First-principles data

Pb$_{3}$FeSeTe$_{3}$ in #160 by DFT-PBEsol (remark: not the ground state) -> density of states within about 0.2 eV of the Fermi level 0.675 states/eV per atom, spin polarisation near the Fermi level -72.38 %, largest spin moment on one atom 3.255 μB
Zn$_{8}$SeTe$_{7}$ in #156 by Stillinger-Weber (force field) (remark: without LO-TO splitting) -> top optical phonon 303 cm-1
HfTeH$_{2}$ in #166 by r2SCAN+rVV10 (remark: doubtful: the gap is so narrow that the bands may be inverted) -> mean electron mass 0.41 m_e
Pb$_{2}$MgSSe$_{2}$ in #156 by TPSS -> volume 25.5 Å³/atom
AlGa$_{6}$Sb$_{7}$ in #160 by DFT-PBEsol -> elastic constant C44 27.43 GPa, Poisson's ratio (Hill average) 0.251, Vickers hardness (empirical estimate) 4.664 GPa, longitudinal speed of sound in a polycrystal 4.156 km/s, transverse speed of sound in a polycrystal 2.397 km/s, elastic Debye temperature 259.0 K
B3 BeSe by DFT (LDA) (remark: without LO-TO splitting) -> top optical phonon 524 cm-1; vs expt.: BeSe (F-43m): highest zone-centre phonon = 501 cm⁻¹ (film, Raman scattering)
Mo$_{2}$TiSb in #131 by DFT-PBEsol -> bulk modulus 206 GPa
Al$_{3}$Ni$_{2}$Cu in #123 by MS-PBEl -> density of states within about 0.2 eV of the Fermi level 0.314 states/eV per atom
Pt$_{10}$PrLa in #71 by LDA+U -> density of states within about 0.4 eV of the Fermi level 0.674 states/eV per atom, spin polarisation near the Fermi level 0.65 %, largest spin moment on one atom 1.983 μB
NbNaSe$_{3}$ in #148 by DFT-r2SCAN -> theoretical smallest direct gap 1.225 eV
ZnCdMg$_{2}$Te$_{4}$ in #8, uniaxial strain ε = +0.75% along [010] by DFT-r2SCAN -> volume 32.9 Å³/atom
InPdSr in #12 by DFT-PBEsol -> phonon-limited resistivity at 300 K 24.3 μΩ cm